crystal; symmetry; case; theory; remark; result; lab value
In4(P2S6)3; P21/c; on the r2SCAN+rVV10 structure; G₀W₀@HSE06; -; theoretical bandgap 3.13 eV; -
Ba5(BO3)3F; Pnma, orthorhombic; -; r²SCAN+D4; -; cell volume per atom 16.0 Å^3/atom; volume = 16.12 Å³/atom (293 K, diffraction)
RbOs2O6; Fd-3m, cubic; -; MS2; -; cell volume per atom 14.4 Å^3/atom; volume = 14.37 Å³/atom (300 K, diffraction)
YAuGe; P63mc; -; r²SCAN+rVV10; -; cell volume per atom 20.6 Å^3/atom; volume = 20.52 Å³/atom (diffraction)
Sr2CaWO6; P21/c, monoclinic; -; MS2; -; theoretical bandgap 3.42 eV; band gap = 3.51 eV (double perovskite, powder, optical gap quoted from earlier work)
pyrite-type MnTe2; -; -; vdW-DF2; -; unit-cell parameter a 7.146 Å; a = 6.951 Å (pyrite)
C14 TiMn2; -; -; DFT (PBE); -; "unit-cell parameter a 4.731 Å; cell parameter along the c axis 7.818 Å"; a = 4.81, c = 7.88 Å (MgZn2 type (C14))
Bi4O3(BO3)2; P21/c, monoclinic; -; DFT (PBE); of the electrons alone, at long wavelengths; "refractive index n 2.33; double refraction 0.0531"; -